Calculated properties

C3GeSi2 (P3m1), using the SnSi2C3 cell parameters | HSE | theoretical smallest direct gap: 4.184 eV
willemite-II Si3N4 (I-43d), +2% biaxial strain in the (001) plane | GGA-PBEsol | theoretical smallest direct gap: 3.992 eV [expt.: unstrained Si3N4 (γ, spinel, Fd-3m): band gap 5.05 eV]
GaBN2 (P-4m2) | r2SCAN+D4 | theoretical smallest direct gap: 3.981 eV
AlIn2O6Sc (R3) | GGA-PBE | theoretical smallest direct gap: 2.763 eV
In4SSe2Te (Fmm2), -3% biaxial strain parallel to (001) | HSE | theoretical smallest direct gap: 0.201 eV
GaInSeTe (Cm), -0.75% biaxial strain parallel to (100) | HSE06@PBE | theoretical smallest direct gap: 0.830 eV
Ga4TeSe2S (P3m1), -3.6% biaxial strain in the (0001) plane, other dimensions held | HSE06@PBE | theoretical smallest direct gap: 1.248 eV
Na2LiF3 (P-3m1), -1% biaxial strain in the (0001) plane | HSE06@PBE | theoretical smallest direct gap: 8.860 eV
GaAlN2 (R3m), +0.75% uniaxial strain along [11-20] | GGA-PBEsol | theoretical smallest direct gap: 2.615 eV
ordered Cd0.25Zn0.75O (P3m1) | HSE | theoretical smallest direct gap: 1.643 eV [expt.: Cd0.25Zn0.75O (alloy, P63mc): band gap 2.46 eV (film, near-band-edge luminescence)]
HgSSeZn (P3m1), at 1.5 GPa | GW (G0W0 from PBE) | theoretical smallest direct gap: 0.865 eV
Ga2InO6Y (R3) | LDA | theoretical smallest direct gap: 2.703 eV
zinc blende CdTe, +3.6% strain applied along the [001] axis | WC | theoretical smallest direct gap: 0.556 eV [expt.: unstrained CdTe (F-43m): band gap 1.45 eV (bulk)]
zinc-blende AlP (F-43m) | PW91 | theoretical smallest direct gap: 3.210 eV [expt.: smallest direct gap 3.6 eV (cubic, 4.2 K, at Γ point)]
monoclinic H2O4PRb (P21/c) | HSE06@PBE | theoretical smallest direct gap: 6.894 eV
vacancy-ordered double perovskite Cl6Cs2Sn, +2.4% strain applied along the [001] axis | PBEsol+D3(BJ) | theoretical smallest direct gap: 2.554 eV [expt.: unstrained Cl6Cs2Sn (Fm-3m): optical gap 4.39 eV (powder, UV-vis absorption edge)]
Al5BN6 (P3m1), at 2.5 GPa | PBE0@PBE | theoretical smallest direct gap: 6.353 eV
BeCd2HgSe4 (Pm) | GGA-PBE | theoretical smallest direct gap: 0.460 eV
NaSbTe2 (R-3m), +3.6% uniaxial strain along [0001], other dimensions held | GLLB-SC | theoretical smallest direct gap: 1.800 eV [expt.: unstrained NaSbTe2 (alloy, Fm-3m): band gap 0.47 eV]
Hf2GeSiO8 (P-4m2) | GGA-PBEsol | theoretical smallest direct gap: 4.684 eV
AlAs2Ga5P4 (P3m1), +1.6% strain applied along the [11-20] axis | HSE06@PBE | theoretical smallest direct gap: 1.420 eV
O6SiSnZn2 (R3), +3% biaxial strain parallel to (0001) | HSE06@PBE | theoretical smallest direct gap: 3.446 eV
Al2HfO6Sr (P4/mmm) | HSE06@PBE | theoretical smallest direct gap: 4.656 eV
ordered ZnS0.5Se0.5 (P-4m2) | GW (G0W0 from PBEsol) | theoretical smallest direct gap: 2.391 eV
TlF (Fm-3m) | HSE06@PBE | theoretical smallest direct gap: 2.884 eV
In5N6Y (C2/m) | LDA (remark: doubtful: the gap is so narrow that the bands may be crossed or inverted) | theoretical smallest direct gap: 0.115 eV
Br3Cl3Ge2Rb2 (P-4m2), using the Cs2Ge2Cl3Br3 cell parameters | HSE06@PBE | theoretical smallest direct gap: 0.988 eV
Mg4HfN4 (P-43m) | GW (G0W0 from PBE) | theoretical smallest direct gap: 3.768 eV
GeSb2SeTe3, 2D slab, uniaxial ΔL/L_0 = +3.6% along the in-plane direction orthogonal to a shortest lattice vector | LDA | theoretical smallest direct gap: 0.575 eV
AgCuHgI4 (P222), +2.4% biaxial strain parallel to (100) | GFN1-xTB (tight binding) | theoretical smallest direct gap: 2.823 eV
ordered AlAs0.5Sb0.5 (P-4m2) | PBE+D3 | theoretical smallest direct gap: 0.738 eV
C2CuInO6 (R-3) | GGA-PBEsol | theoretical smallest direct gap: 0.295 eV